{"formula": "Al2CTe", "sg": "R3m", "case": "neutral vacancy on the carbon sublattice (VC), 28 atoms per supercell", "xc": "vdW-DF", "remark": "doubtful: the moment doesn't fit the electron count, so bands are partly filled on this k-mesh", "total spin moment m_s of the cell [Bohr magnetons]": 1.777, "max. atomic spin moment m_s [Bohr magnetons]": 0.341}
{"formula": "SnSi2Ge3", "sg": "Imm2", "case": "(010) facet, 18.2 Å film with H-terminated surfaces", "xc": "hybrid DFT (HSE06)", "ionization energy [eV]": 4.45}
{"formula": "Zn2CoGaN", "sg": "P4/mmm", "xc": "LDA (VWN)", "net magnetic moment μ [μB/atom]": 0.05}
{"formula": "tetragonal CaTiO3", "sg": "I4/mcm", "xc": "DFT-PBEsol", "largest normal-mode wavenumber at the simulation cell's Brillouin-zone center [1/cm]": 827.1}
{"formula": "Ta3W4Mo", "sg": "Pmm2", "case": "substitutional niobium on the tantalum site (NbTa) (12-fold site), Nb doping level: 16.7%", "xc": "DFT (r2SCAN)", "electronic density of states near the Fermi level (within about 0.4 eV) [states/eV per atom]": 0.722}
{"formula": "Ta2NbC2Si", "sg": "I4mm", "xc": "DFT (r2SCAN)", "electronic density of states near the Fermi level (within about 0.4 eV) [states/eV per atom]": 0.284}
{"formula": "Ca4P2O", "sg": "I4/mmm", "case": "(100) facet, film 8.9 angstroms in thickness", "xc": "DFT-PBEsol", "average distance from each atom to its closest neighbor [Å]": 2.508, "slab thickness between the outermost nuclei [Å]": 7.147, "shortest interatomic contact [Å]": 2.230}
{"formula": "CaMnCoP2", "sg": "I-4m2", "case": "(100) facet, film 7.6 angstroms in thickness", "xc": "DFT-PBEsol", "remark": "doubtful", "E_vac − E_F [eV]": 4.21}
{"formula": "SiCO4", "sg": "C2221", "case": "neutral O interstitial, 24-atom cell, from the pure elements", "xc": "SevenNet-0 (machine-learned potential)", "formation energy E_f [eV]": 2.07}
{"formula": "Si3CGe2", "sg": "Cm", "case": "neutral vacancy on the carbon sublattice (VC), 30-atom cell, chemical potentials of the pure elements", "xc": "PET-OMAD-S (machine-learned potential)", "formation energy E_f [eV]": 0.68}
{"formula": "NiAgCu2Al2", "sg": "P4mm", "xc": "WC", "electronic density of states near the Fermi level (within about 0.4 eV) [states/eV per atom]": 0.316}
{"formula": "Mn5O8", "sg": "C2/m", "case": "neutral vacancy on the manganese sublattice (VMn) (site 1 of 3), 26-site supercell, μ_Mn at the Mn-rich limit", "xc": "DFT (r2SCAN)", "remark": "doubtful: it includes the strain energy of another functional's geometry", "formation energy E_f [eV]": 4.22}
{"formula": "LiZn", "sg": "Pm-3m", "case": "(110) facet, film 4.3 angstroms in thickness", "xc": "PBE+D3(BJ)", "remark": "doubtful: it includes the strain energy of another functional's geometry", "surface formation energy [J/m^2]": 0.96}
{"formula": "VO2", "case": "(100) film, about 9 Å thick", "xc": "DFT-PBE", "E_vac − E_F [eV]": 5.84}
{"formula": "Mg3FeB8", "sg": "Cmmm", "case": "neutral vacancy on the magnesium sublattice (VMg) (site 2 of 2), 24 atoms per supercell", "xc": "MS2", "electronic density of states near the Fermi level (within about 0.4 eV) [states/eV per atom]": 0.276, "spin polarization around the Fermi energy [%]": 5.71, "total spin moment m_s of the cell [Bohr magnetons]": 1.857, "max. atomic spin moment m_s [Bohr magnetons]": 1.146}
{"formula": "A-type Lu2O3", "sg": "P-3m1", "case": "(0001) facet, film 11.5 angstroms in thickness", "xc": "DFT-PBE", "ionization energy [eV]": 6.62}
{"formula": "Sc3RuC4", "sg": "Immm", "xc": "DFT (r2SCAN)", "ΔE_f [eV atom⁻¹]": -0.66}
{"formula": "rhombohedral In2O3", "case": "substitutional silicon on the indium site (SiIn), Si doping level: 25%", "xc": "DFT-PBEsol", "unit cell dimension a [Å]": 5.355, "mean dopant–neighbour distance over the 6 closest atoms [Å]": 1.838, "volume change per atom [%]": -7.058}
{"formula": "pyrite-type OsS2", "sg": "Pa-3", "case": "Ta substituting for Os, 25% Ta", "xc": "DFT-PBE", "unit cell dimension a [Å]": 5.776, "mean dopant–neighbour distance over the 6 closest atoms [Å]": 2.449, "volume change per atom [%]": 6.243}
{"formula": "SnCSi10", "sg": "Pm", "xc": "MACE-MPA-0 (machine-learned potential)", "enthalpy of mixing ΔH_mix from the P3m1 end members SnSi5 and CSi5 [meV/atom]": -7.411}
{"formula": "LuAlO3", "sg": "R3c", "case": "(11-20) facet, film 7.9 angstroms in thickness", "xc": "DFT-PBE", "surface formation energy [J/m^2]": 1.27}
{"formula": "orthorhombic GeSe", "case": "two-dimensional crystal, 2-layer-thick film", "xc": "DFT (LDA)", "ionization energy [eV]": 4.96, "experiment": "GeSe (orthorhombic (GeS-type, Pnma)): ionisation energy 5.47 eV (photoemission)"}
{"formula": "ZrNCl", "sg": "R-3m", "case": "two-dimensional crystal, 1 monolayer", "xc": "PBE+D3(BJ)", "average distance from each atom to its closest neighbor [Å]": 2.337, "out-of-plane distance between the outermost atoms [Å]": 6.242, "unit cell dimension a [Å]": 3.601}
{"formula": "BiSb3Te6", "sg": "Pm", "case": "two-dimensional crystal, 1 monolayer", "xc": "HSE06+D3(BJ)", "electron affinity (EA) [eV]": 4.15}